DFT results

| Crystal | Symmetry | System | measured | Theory | Remark | Result |
|---|---|---|---|---|---|---|
| InGaSe2 | - | sheet | - | PBEsol | - | mean electron effective mass 0.16 electron masses |
| Mo2Se3Te | P3m1 | +0.5% uniaxial strain along [11-20] | - | vdW-DF-C09 | doubtful | mean electron effective mass 0.57 electron masses |
| InAuAl2P4 | Pmm2, No. 25 | -1.6% uniaxial strain along [010] | - | MACE-MPA-0 (machine-learned potential) | - | energy relative to the unstrained cell 1.279 meV/atom; uniaxial stress, positive in tension -1.137 GPa |
| GeSi7 | Pm, No. 6 | +3% shear strain between [010] and [100] | - | Tersoff (force field) | - | energy relative to the unstrained cell 2.668 meV/atom; shear stress 1.399 GPa |
| HfZrTiN3 | P-3m1, No. 164 | P-3m1 order with 33% unlike pairs | - | PET-OMAD-S (machine-learned potential) | - | volume 11 Å³ per atom |
| gamma-silicon nitride | - | +0.8% biaxial strain in the (110) plane | - | BLYP | doubtful | hole mass (harmonic mean over directions) 0.754 m_e |
| W3MoSe5Te3 | Pm, No. 6 | - | - | MACE-MPA-0+D3(BJ) (machine-learned potential) | without LO-TO splitting | highest zone-center phonon frequency 311 cm⁻¹ |
| LiLaVO4 | P4/nmm, No. 129 | spins ferromagnetic | - | HSE06 | - | net magnetic moment 0.1 μB per atom |
| Pb4CdSe5 | I4/mmm, No. 139 | - | - | PET-OMat-S (machine-learned potential) | - | formation energy -0.5 eV per atom |
| In4Te2SeS | P3m1, No. 156 | - | - | PBE+D3(BJ) | - | lattice constant a 4.136 Å; lattice constant c 16.71 Å; density 5.539 g/cm³; mean distance to the nearest neighbour 2.715 Å |
| CoNi3Si8 | R-3m, No. 166 | - | - | PBE | - | density of states within about 0.4 eV of the Fermi level 0.228 states/eV per atom |
| body-centered cubic nickel | - | - | Ni (bcc, Im-3m): saturation moment per atom 0.52 μB (film under 3.5 nm thick on GaAs(001)) | RPBE | - | net magnetic moment 0.6 μB per atom |
| Na4LiH5 | I4/mmm, No. 139 | - | - | PBE | - | hole mass (harmonic mean over directions) 0.809 m_e; shear modulus (Hill average) 21.04 GPa; Young's modulus (Hill average) 49.08 GPa; elastic constant C11 54.34 GPa; elastic constant C12 5.82 GPa |
| SmTiFe11 | Imm2, No. 44 | - | - | PBE | - | volume 13 Å³ per atom |
| RbKCa2F6 | Fm-3m | +3% uniaxial strain along [001], other dimensions held | - | PBE | doubtful | hole mass (harmonic mean over directions) 3.939 m_e |
| cubic spinel copper chromite | - | - | CuCr2O4 (spinel): saturation moment per atom 0.103 μB (4.2 K, at 10 kOe) | HSE06 | - | net magnetic moment 0.7 μB per atom |
| silver tetrafluoroborate | Cmcm, No. 63 | on the lattice of NaBF4 | - | r²SCAN | - | static dielectric constant 5 |
| cubic perovskite KPbCl3 | - | - | - | vdW-DF-cx | - | formation energy -1.7 eV per atom |
| Ge5C | P-62m, No. 189 | - | - | GFN1-xTB (tight binding) | - | density of states within about 0.4 eV of the Fermi level 0.067 states/eV per atom |
| PbCdSe2 | I4/mcm, No. 140 | - | - | PBE | doubtful: the gap is so narrow that the bands may be crossed or inverted | calculated smallest direct gap 0.138 eV |
| Mo3ReS4Se4 | P3m1, No. 156 | - | - | PBE+D3(BJ) | - | density of states within about 0.4 eV of the Fermi level 0.257 states/eV per atom; largest spin moment on one atom 0.001 μB |
| TmVRh | Pnma, No. 62 | - | - | PBE | - | volume 19 Å³ per atom |
| RbO | Immm, No. 71 | - | - | r²SCAN | - | hole mass (harmonic mean over directions) 2.724 m_e |
| WTaGe2Si2 | P4/mmm, No. 123 | - | - | PBEsol | - | lowest optical phonon at the zone centre (negative if imaginary) 128.3 cm⁻¹ |
| titanium orthosilicate | P-6m2, No. 187 | +3% uniaxial strain along [1-100] | - | PET-OMAD-S (machine-learned potential) | - | volume 21 Å³ per atom |
| Mg3PAs | Pmm2, No. 25 | +3% biaxial strain in the (001) plane, other dimensions held | - | PBEsol | doubtful | mean electronic relative permittivity 8.472 |
| BiSbSeTe2 | Cm | +3% biaxial strain in the (001) plane | - | PBE+D3(BJ) | - | calculated smallest direct gap 0.162 eV |
| BaZnOSe | Pm | - | - | PBE | - | calculated band gap 1.0 eV |
| Au3Ag2In2Sn2 | Imm2, No. 44 | -0.75% biaxial strain in the (100) plane | - | PBE | - | density of states within about 0.2 eV of the Fermi level 0.358 states/eV per atom; energy relative to the unstrained cell 0.638 meV/atom; mean in-plane stress, positive in tension -0.594 GPa |
| PtSeS | P3m1, No. 156 | +3% biaxial strain in the (0001) plane | - | rSCAN | - | calculated band gap 0.0 eV |
| rhombohedral lithium niobate | R3c, No. 161 | - | density 4700 kg/m³ (single crystal, trigonal 3m), a = 5.146, c = 13.859 Å (ferroelectric R3c, single crystal, hexagonal setting, single-crystal XRD) | LDA | - | density 4.831 g/cm³; mean distance to the nearest neighbour 1.907 Å; lattice constant a 5.070 Å; lattice constant c 13.69 Å; shortest distance from Nb to another atom 1.883 Å |
| HfZrTe2Se2 | - | freestanding sheet, +0.8% biaxial strain in its plane | - | HSE06 | - | calculated band gap 0.3 eV |